DFT results

Calculations on Pb3SnS4 (C2/c, monoclinic) with HSE06 (remark: doubtful: the cell may not be fully relaxed) yield a shortest center-to-vertex distance in the Sn coordination polyhedron of 2.895 Å and a distance from Sn to its farthest first-shell neighbor of 2.960 Å.

Calculations on LuSe (P63/mmc, hexagonal) with r2SCAN yield a formation enthalpy of -1.8 eV atom⁻¹.

With rev-vdW-DF2, we obtain for BiSc5Se6Te3 (P3m1, trigonal) a cell volume per atom of 27 Å³/atom.

Calculations on BaSbAs2 (C2/m, monoclinic) (at 2 GPa) with SG4 yield a cell volume per atom of 27 Å³/atom.

With MACE-MPA-0 (machine-learned potential), we obtain for CaMgZnSi2 (I-4m2, tetragonal) (in the CaAgZnSi2 lattice) an arithmetic mean of the Voigt and Reuss shear moduli of 35.25 GPa, a Young's modulus (Voigt–Reuss–Hill average) of 90.89 GPa, a C11 of 120.1 GPa, a C12 of 25.75 GPa, a C13 of 54.42 GPa and a C33 of 153.6 GPa.

Calculations on Au7AgCuSn3 (Imm2, orthorhombic) with LAK (remark: doubtful: it includes the strain energy of another functional's geometry) yield a formation enthalpy of 0.1 eV atom⁻¹.

Calculations on TiSn3S4Te4 (C2, monoclinic) (-1.5% (100) biaxial strain) with r2SCAN yield a computed Eg of 0.0 eV.

With PBEsol, we obtain for MgGa2Se2S2 (C2, monoclinic) (remark: without LO-TO splitting) a highest Γ-point phonon frequency of 352 cm^-1.

With rVV10, we obtain for C16H6N4O4 (P21, monoclinic) (at 3 GPa) a computed Eg of 1.1 eV.

With r²SCAN+rVV10, we obtain for RuVCoGa (F-43m) (on the lattice of RuFeCoGa) a magnetic moment of 0.3 μB per atom. When unstrained RuVCoGa (alloy, Pm-3m) is measured, the saturation moment per atom is 0.21 μB (5 K, VSM magnetisation isotherm up to 40 kOe).

Calculations on full-Heusler MnCo2Al (+1.6% (110) biaxial strain) with PBEsol (remark: doubtful) yield a spin polarization P close to the Fermi level of 79.41 %.

With HSE06, we obtain for Co3CuIn4 (P3m1, trigonal) a computed Eg of 0.0 eV.